Calculated properties

## hexagonal VWS4 (P-6m2, hexagonal), Fe on the vanadium site, 1-in-4 replacement
rev-vdW-DF2 results
a: 3.145 angstrom
unit-cell edge length c: 12.10 angstrom
mean dopant-site bond length (CN = 6): 2.295 angstrom
relative change in volume per atom: -1.290 %

## chalcopyrite InCuSe2 (I-42d, tetragonal)
r2SCAN results
a: 5.810 angstrom
unit-cell edge length c: 11.66 angstrom
experimental value: a = 5.77 Å (chalcopyrite, X-ray diffraction)

## tetragonal AlNiRuNb (I-4m2, tetragonal), Co on the Ru site, 1-in-8 replacement
PBEsol results
a: 3.993 angstrom
unit-cell edge length c: 6.872 angstrom
mean dopant-site bond length (CN = 12): 2.671 angstrom
relative change in volume per atom: -0.802 %

## trigonal NbTa2C3 (P-3m1, trigonal)
r2SCAN results
a: 3.159 angstrom
unit-cell edge length c: 15.49 angstrom

## tetragonal NiPt4Co4 (I4/mmm, tetragonal), Cu on the Pt site, 1-in-12 replacement
PBEsol results
a: 7.887 angstrom
unit-cell edge length c: 3.632 angstrom
mean dopant-site bond length (CN = 12): 2.612 angstrom
relative change in volume per atom: -1.061 %

## Mg3HfTi2N6 (C2/m)
r2SCAN results
a: 5.317 angstrom
cell length b: 9.215 angstrom
unit-cell edge length c: 5.331 angstrom

## 4H-Ge
r2SCAN results
a: 4.004 angstrom
unit-cell edge length c: 13.14 angstrom
experimental value: a = 3.99, c = 13.107 Å (4-layer polytype, powder X-ray diffraction refinement)

## La2Rh4InSn3 (P-4m2)
PBEsol results
a: 4.433 angstrom
unit-cell edge length c: 10.85 angstrom